Calculated properties

According to GGA-PBEsol, In3GaAl2Sb6 in P-4m2 (remark: doubtful: the gap is so narrow that the bands may be inverted) has a hole effective mass (harmonic mean over directions) of 0.051 m0. According to GGA-PBE, In2GaPAs2 in Imm2 (+1% (100) biaxial strain) has a cell volume per atom of 27 A^3/atom. At the MACE-MPA-0 (machine-learned potential) level, KYTiO4 in P4/nmm (remark: without LO-TO splitting) shows a highest-frequency Γ mode without LO–TO splitting of 847 cm^-1. Experimentally, unstrained KTaO3 (Pm-3m) has a band gap of 3.5 eV (powder, diffuse reflectance). According to GW (G₀W₀@LDA), cubic KTaO3 (+2.4% (111) biaxial strain) has a computed energy gap of 3.3 eV. Measurements on Li3FeN2 (Ibam) find a = 4.872, b = 9.677, c = 4.792 Å (powder, X-ray diffraction, on the paper's own axes). According to GGA-PBEsol, Li3FeN2 in Ibam (uniaxial strain ε = -0.5% along [010]) has a length of lattice vector a of 4.755 Å, a b of 9.352 Å, a unit-cell edge length c of 4.614 Å, a ρ of 3.389 g/cc, a mean nearest-neighbor separation of 1.972 Å and a shortest N–neighbor distance in the first coordination shell of 1.887 Å. At the PET-OMat-S (machine-learned potential) level, ScSn2 in I41/amd shows an enthalpy of formation of -0.5 eV per atom. According to MACE-MPA-0 (machine-learned potential), Mg4ZnSe5 in C2/m has a cell volume per atom of 21 A^3/atom. At the GGA-PBEsol level, BaTiIr6Si4 in P6/mmm (remark: doubtful) shows an average DOS within approximately ±0.4 eV of the Fermi level of 0.603 states/eV per atom. According to GGA-PBE, Cd2SnGeO6 in R3 (+1% equibiaxial strain in (0001), other strain components zero) has a mean nearest-neighbor separation of 2.029 Å, a shortest Ge–neighbor distance in the first coordination shell of 1.936 Å and a distance from germanium to the furthest atom in its first coordination sphere of 1.987 Å. According to GGA-PBE, MoWRu4Co2 in P-6m2 has a length of lattice vector a of 2.733 Å, a unit-cell edge length c of 17.00 Å, a ρ of 12.11 g/cc, a mean nearest-neighbor separation of 2.609 Å, a shortest Co–neighbor distance in the first coordination shell of 2.570 Å and a distance from cobalt to the furthest atom in its first coordination sphere of 2.733 Å. As measured, unstrained CoFe (phase not stated) has a saturation moment per atom of 2.4 μB (293 K). According to GGA-PBEsol, CoFe in P-3m1 (-1.5% equibiaxial strain in (10-10), other strain components zero) (remark: doubtful) has a magnetization M of 0.0 Bohr magnetons per atom. At the LDA (VWN) level, Pb4S2SeTe in Pm (+2.25% equibiaxial strain in (100), other strain components zero) shows a CBM effective mass of 0.26 m0.